SnAuSc (P-62m, #189) by HSE12s → computed VBM–CBM gap 0.0 eV
Mo2TiGe2 (P4/mbm, #127) by r2SCAN → crystal density 8.264 g/cm^3, mean nearest-neighbor separation 2.583 Å, cell length a 6.827 Å, lattice parameter c 3.319 Å, ⟨d⟩ from the Mo site to its 6 NNs 2.604 Å
VMo3 (Fm-3m) by r2SCAN → ΔEf -0.1 eV atom⁻¹
IrCo6Ti5 (Cmmm) by r2SCAN → ΔEf -0.3 eV atom⁻¹
HgWO4 (mercury tungstate) (I4_1/a, #88) by mBJ → computed minimum vertical band gap 3.558 eV
RuSrTeO6 (P312, #149) by SevenNet-l3i5 (machine-learned potential) → lowest ω_opt(Γ) (< 0 if imaginary) 113.4 cm-1
V2TaHfO6 (R3, #146), at 15 GPa by r2SCAN → density of electronic states g(E) within roughly 0.2 eV on either side of the Fermi level 0.313 states/eV per atom, near-EF spin polarization 96.33 %, maximum atom-resolved spin moment 2.308 μ_B
LiNbO3-type magnesium titanate by HSE06 → computed minimum vertical band gap 5.387 eV, hole effective mass (harmonic mean over directions) 1.912 mₑ; vs measured: MgTiO3 (geikielite, R-3): band gap 3.7 eV
Hf4Fe4Cu2Rh2AlIn3 (Fmm2) by r2SCAN → net spin moment 0.2 μB/atom
Zr3SnBa2O9 (P4/mmm, #123) by MACE-MPA-0 (machine-learned potential) → cell volume per atom 15 Å³ per atom
WPt7 (Fm-3m) by r2SCAN → density of electronic states g(E) within roughly 0.2 eV on either side of the Fermi level 1.203 states/eV per atom, Voigt–Reuss–Hill shear modulus 76.70 GPa, aggregate Young's modulus Y (VRH) 211.3 GPa, C11 360.6 GPa, C12 249.7 GPa, C44 95.32 GPa
SnS2 (R-3m), at 2 GPa by r2SCAN+D3(BJ) → volumetric change -5.592 %
RhCaAs (P2_13, #198), at 2 GPa by SCAN+rVV10 → density of electronic states g(E) within roughly 0.4 eV on either side of the Fermi level 0.290 states/eV per atom
Bi2O2Se (bismuth oxyselenide) (I4/mmm, #139), +1.5% uniaxial strain along [100] by PBEsol (remark: doubtful: the gap is so narrow that the bands may be inverted) → electron band mass 0.16 mₑ; vs measured: unstrained Bi2O2Se (I4/mmm): electron mass 0.37 m_e (along c)
Pt2Ni6La4SiGe7 (I-42m, #121) by PBEsol → ΔEf -0.8 eV atom⁻¹
SnCuCoSc (F-43m, #216) by PBEsol → compression modulus 137 GPa
Gd2CoAl4Si2 (I4/mmm), +1.5% shear strain between [110] and [001] by PBEsol → mean nearest-neighbor separation 2.585 Å, shortest bond length from Al to its first coordination sphere 2.401 Å, maximum first-shell bond length around aluminum 3.078 Å
Sr2AlTaO6 (P4/mmm), started as P4/mmm (form 2) by SevenNet-l3i5 (machine-learned potential) → ΔEf -3.0 eV atom⁻¹
Li2SiSeO6 (R3, #146), on the lattice of Li2SiTeO6 by mBEEF → hole effective mass (harmonic mean over directions) 3.087 mₑ
InMnNb2 (P4/mmm, #123), -1.5% biaxial strain in the (001) plane, other dimensions held by PBEsol+DMFT → maximum dynamically screened moment of a d shell in the paramagnetic state 0.282 μ_B, largest unscreened (instantaneous) d-shell local moment 1.876 μ_B, quasiparticle mass enhancement 1.247
In4Al3PAs6 (R3m) by r2SCAN → cell volume per atom 26 Å³ per atom
PtNa2S2 (Immm, #71), -0.8% uniaxial strain along [010] by HSE06 (remark: doubtful) → electron band mass 0.41 mₑ
MnMgO2 (P2_1/m, #11), +2.25% shear strain between [100] and [010] by HSEsol → computed minimum vertical band gap 3.717 eV, maximum atom-resolved spin moment 4.521 μ_B
AlGaPAs (Pmm2, #25), -1% biaxial strain in the (001) plane by evGW@r2SCAN → computed minimum vertical band gap 2.359 eV